First-principles data

When unstrained CsIO3 (R3m) is measured, the volume is 20.37 Å³/atom (296 K, diffraction). cesium iodate (R3m) (biaxially strained by -2.4% in the (0001) plane) was studied in PBEsol+D3(BJ), where its volume per atom equals 18 Å3/atom.